Computed values

Crystal	Symmetry	System	experiment	Functional	Remark	Result
Ho2CdSb4	P-4m2	-	-	r2SCAN+rVV10	4f moments left out	magnetic moment 0.00 μ_B/atom
LuAgTe$_{2}$	#166	-	-	HSE06 hybrid DFT	-	calculated smallest direct gap 2.55 eV
CuZn2GaS4	I-42m	-	-	HSE06 hybrid DFT	-	calculated energy band gap 2.63 eV
Pt$_{3}$Ni$_{2}$Ca	#191	-	-	r2SCAN meta-GGA	-	maximum local moment m$_{max}$ 0.50 μB; spontaneous magnetization 0.00 T; abs((N_↑ − N_↓)/(N_↑ + N_↓)) at E$_{F}$ 0.0 %; E(lowest non-FM order) − E(FM) -13 meV per magnetic atom
NbAsS	#71	-	-	r2SCAN meta-GGA	the magnetic order is undecided	maximum local moment m$_{max}$ 0.30 μB; spontaneous magnetization 0.08 T; abs((N_↑ − N_↓)/(N_↑ + N_↓)) at E$_{F}$ 36 %; E(lowest non-FM order) − E(FM) 3 meV per magnetic atom
Nb$_{2}$CsHO$_{5}$	#5	without spin polarization	-	r2SCAN meta-GGA	-	atomic volume 16.0 Å³ per atom
CuNaP	#194	-	-	r2SCAN meta-GGA	-	ρ 3.50 g cm⁻³; cohesive energy (E$_{coh}$) 3.11 eV per atom; DOS at the Fermi level 0.544 per eV per atom
PdRb$_{2}$I$_{6}$	#12	-	-	r2SCAN+rVV10	-	magnetic moment 0.00 μ_B/atom
ZrLi$_{2}$TeO$_{6}$	#146	-	-	G0W0@r2SCAN	-	calculated difference between the direct and fundamental G0W0 band gaps without excitonic effects 0.36 eV
In$_{2}$Ca$_{2}$SrGe	#63	-	-	r2SCAN meta-GGA	-	atomic volume 30.4 Å³ per atom
Sr$_{2}$Ba$_{2}$Sb$_{2}$O	#139	-	-	r2SCAN meta-GGA	-	ρ 5.07 g cm⁻³; cohesive energy (E$_{coh}$) 4.09 eV per atom
Hg2GeTe4	I-4	-	-	r2SCAN meta-GGA	-	high-frequency relative permittivity 13.25
huntite-type HoGa$_{3}$B$_{4}$O$_{12}$	-	-	-	r2SCAN meta-GGA	4f moments left out	magnetic moment 0.00 μ_B/atom
Ga$_{2}$KGe$_{2}$	#139	-	-	r2SCAN+rVV10	-	atomic volume 21.8 Å³ per atom
VTaP	#62	-	-	DFT (PBEsol)	-	heat of formation -0.92 eV per atom
TiHf$_{2}$Sb	#63	-	-	r2SCAN meta-GGA	-	square root of the Fermi-surface average of v_F² 3.23 10⁵ m/s
ZrAg$_{2}$Br$_{6}$	#162	-	-	r2SCAN+rVV10	-	calculated smallest direct gap 2.22 eV
Ga$_{5}$Ni$_{2}$Zr	#139	-	-	r2SCAN meta-GGA	-	ρ 7.98 g cm⁻³; energy above the convex hull of competing phases 40 meV atom⁻¹; cohesive energy (E$_{coh}$) 4.12 eV per atom; DOS at the Fermi level 0.31 per eV per atom
Ba2HgBr6	R-3	-	-	r2SCAN meta-GGA	-	magnetic moment 0.00 μ_B/atom
Cs3LiAuI5	P1	-	-	r2SCAN+rVV10	-	heat of formation -1.32 eV per atom
CaNaSb	#62	-	-	G0W0@r2SCAN	-	smallest direct quasiparticle gap from G0W0 on top of r2SCAN 2.28 eV; E$_{g}$,dir − E$_{g}$ (G0W0 on r2SCAN) 0.04 eV
Al$_{2}$ZnSrSi	#107	-	-	phonons alone in PBEsol, at 300 K	-	electron mean free path at 300 K 9.2 nm
PdBr2	P21/c	gap: HSE06, wavelength: 589, thickness: 500	-	r2SCAN with independent particles and HSE06's gap	-	IPA optical dielectric constant 8.96
ThLaN$_{2}$Cl	#156	temperature: 300	-	Boltzmann equation in r2SCAN	-	average lattice thermal conductivity at 300 K from the Boltzmann transport equation with r2SCAN 7.23 W/mK
(010) ScHoO$_{3}$ surface	#62	-	-	r2SCAN meta-GGA	-	surface energy 1.47 J/m^2
CuAl2	Pnma	-	CuAl2 (I4/mcm): volume = 14.96 Å³/atom (diffraction)	DFT-LDA	-	atomic volume 14.2 Å³ per atom
K2Li3InO4	P-1	temperature: 300	-	DFT (PBEsol)	-	κ$_{L}$ in the highest-conductivity direction (BTE, PBEsol, 300 K) 1.65 W/mK; average lattice thermal conductivity of the isotopically pure crystal at 300 K (BTE, PBEsol) 1.33 W/mK; PBEsol-BTE ratio of four-phonon to total scattering for heat-transporting modes at T = 300 K 25 %; mean free path at which the normalised cumulative κ$_{ph}$ reaches 0.5 at 300 K in PBEsol BTE calculations 6.3 nm
IrYGe	#62	-	-	r2SCAN meta-GGA	-	ρ 10.49 g cm⁻³; energy above the convex hull of competing phases -34 meV atom⁻¹; cohesive energy (E$_{coh}$) 6.06 eV per atom; DOS at the Fermi level 0.32 per eV per atom
GaBi$_{8}$B$_{23}$S$_{48}$	#1	-	-	r2SCAN+rVV10	-	atomic volume 21.9 Å³ per atom
ZnPtLi$_{2}$	#216	-	-	DFT (PBEsol)	-	atomic volume 13.4 Å³ per atom
Sr2GeO4	Fddd	-	-	r2SCAN meta-GGA	-	calculated energy band gap 4.17 eV
rhombohedral KIO$_{3}$	#160	-	KIO3 (P1): optical gap = 4.02 eV (single crystal, 298 K, optical absorption edge)	HSE06 hybrid DFT	-	calculated energy band gap 3.63 eV